Simulation summary

crystal, space group, system, experiment, method, remark, result
Ti3Hf2O10, C2/m, -, -, MACE-MPA-0 (machine-learned potential), -, cell volume per atom 10.0 Å3/atom
NbOSe, Cmmm, -, -, AM05, -, formation energy per atom -1.51 eV/atom
CrHfSb2, P-3m1, -, -, WC, -, calculated band gap 0.00 eV
Pb3SiS, P3m1, at 2 GPa, -, r2SCAN meta-GGA, -, average DOS within approximately ±0.2 eV of the Fermi level 0.394 states/eV per atom
SnAu4Mg, F-43m, -, -, MACE-MPA-0 (machine-learned potential), -, lowest zone-centre optic mode frequency (negative when imaginary) -48.18 cm⁻¹
cubic Laves phase Zn2Mg, -, -, -, DFT (PBE), without LO-TO splitting, maximum zone-center phonon frequency (no LO-TO splitting) 264 cm⁻¹
SnTiTl4F12, P-3m1, -, -, MACE-MPA-0 (machine-learned potential), -, cell volume per atom 17.9 Å3/atom
SnIn2AgAu4, Pmm2, -, -, r2SCAN meta-GGA, -, cell volume per atom 20.7 Å3/atom
TiHf3N4, Pmm2, -, -, PET-OMat-S (machine-learned potential), -, cell volume per atom 11.2 Å3/atom
TlZnScC2, P-4m2, -, -, MACE-MPA-0 (machine-learned potential), -, cell volume per atom 16.4 Å3/atom
rock-salt ScAs, Fm-3m, -, a = 5.487 Å (NaCl type), DFT (PBEsol), -, volumetric mass density 5.011 g/cm³; average nearest-neighbor distance 2.708 Å; a-axis lattice constant 5.416 Å; mean distance between the scandium site and the 6 closest atoms 2.708 Å
RuFe, P4/mmm, -1% uniaxial strain along [100], -, PBE+D2, doubtful, cell volume per atom 11.6 Å3/atom
Al2O3, R3m, +0.75% biaxial strain in the (0001) plane, "unstrained Al2O3 (corundum, R-3c): highest zone-centre phonon = 751 cm⁻¹ (ceramic, Raman backscattering)", SevenNet-l3i5 (machine-learned potential), without LO-TO splitting, maximum zone-center phonon frequency (no LO-TO splitting) 785 cm⁻¹
Ta2O5, Pmmn, -, "Ta2O5 (Amm2): band gap = 4.0 eV (powder, diffuse reflectance)", r2SCANh, -, calculated smallest direct gap 3.965 eV
SiGeO4, Cmmm, -, -, DFT (PBEsol), -, formation energy per atom -2.22 eV/atom
HfTiNbN3, I4mm, +3% biaxial strain in the (110) plane, -, DFT (PBE), -, average DOS within approximately ±0.2 eV of the Fermi level 0.359 states/eV per atom; strain energy E_s 33.01 meV per atom; average of the two in-plane principal stresses (tension taken as positive) 14.96 GPa
TaAsCl, -, atomically thin sheet, -, AM05, doubtful, WF 4.96 eV
MoW3O8, -, atomically thin sheet, -, DFT (PBEsol), -, average nearest-neighbor distance 2.032 Å; geometric thickness (center to center of the outermost atoms) 2.458 Å; a-axis lattice constant 5.623 Å; mean distance between the oxygen site and the 3 closest atoms 2.036 Å
MoTaO4, I41md, -, -, DFT (PBEsol), -, volumetric mass density 8.337 g/cm³; average nearest-neighbor distance 1.982 Å; a-axis lattice constant 6.877 Å; lattice parameter c 5.743 Å; mean distance between the molybdenum site and the 6 closest atoms 2.016 Å
SnMgN2, P3m1, -, -, r2SCAN meta-GGA, without LO-TO splitting, maximum zone-center phonon frequency (no LO-TO splitting) 676 cm⁻¹
α-cristobalite GeO2, P41212, -, "GeO2 (rutile, P42/mnm): bulk modulus = 265 GPa", DFT (PBEsol), -, bulk modulus K 18 GPa
CaSrNF, R3m, -0.5% biaxial strain in the (0001) plane, -, DFT (PBEsol), -, a-axis lattice constant 3.601 Å; lattice parameter c 17.84 Å; volumetric mass density 3.995 g/cm³; average nearest-neighbor distance 2.489 Å; shortest F–neighbor distance in the first coordination shell 2.628 Å; maximum first-shell F–neighbour separation r_max 2.696 Å
MoSi7C8, R3m, +0.5% uniaxial strain along [0001], -, r2SCAN meta-GGA, -, average DOS within approximately ±0.4 eV of the Fermi level 0.115 states/eV per atom; strain energy E_s 0.441 meV per atom; uniaxial tensile stress (negative in compression) 2.656 GPa
AgAuNi2, Pmm2, -, -, EAM (force field), -, modulus of rigidity (Hill average) 36.70 GPa; VRH-averaged elastic modulus E 101.1 GPa; isotropic Poisson ratio (VRH) 0.378; polycrystalline longitudinal sound velocity 3.915 km s⁻¹; polycrystalline shear wave velocity 1.736 km s⁻¹; elastic-constant Debye temperature T_D 239.8 K
MnW, Cmmm, +3.38% shear strain between [100] and [001], -, DFT-LDA, -, magnetic moment per atom 0.57 Bohr magnetons per atom
NaYBi, I4/mmm, -3% biaxial strain in the (001) plane, -, DFT (PBE), -, average DOS within approximately ±0.2 eV of the Fermi level 0.505 states/eV per atom; strain energy E_s 19.30 meV per atom; average of the two in-plane principal stresses (tension taken as positive) -3.527 GPa
Mg2TeS, P-4m2, -, -, PET-OMAD-S (machine-learned potential), -, lowest zone-centre optic mode frequency (negative when imaginary) 80.01 cm⁻¹
Cr2IrO6, P42/mnm, -, -, r2SCAN meta-GGA, -, magnetic moment per atom 0.34 Bohr magnetons per atom
B1 InP, -, -, "bulk modulus = 130 GPa (NaCl, high-pressure phase, extrapolated to zero pressure, ADXD)", PBE+D3(BJ), -, bulk modulus K 84 GPa
Zr2PtNiSn2, R3m, +1.5% uniaxial strain along [1-100], -, GW (G0W0@PBE), -, calculated smallest direct gap 1.260 eV
Cd3SeTe2, Cm, Cm order with 44% unlike pairs, -, DFT (PBEsol), -, cell volume per atom 32.1 Å3/atom
Pt6Nb7, R-3m, -, -, SevenNet-0 (machine-learned potential), -, lowest zone-centre optic mode frequency (negative when imaginary) 32.53 cm⁻¹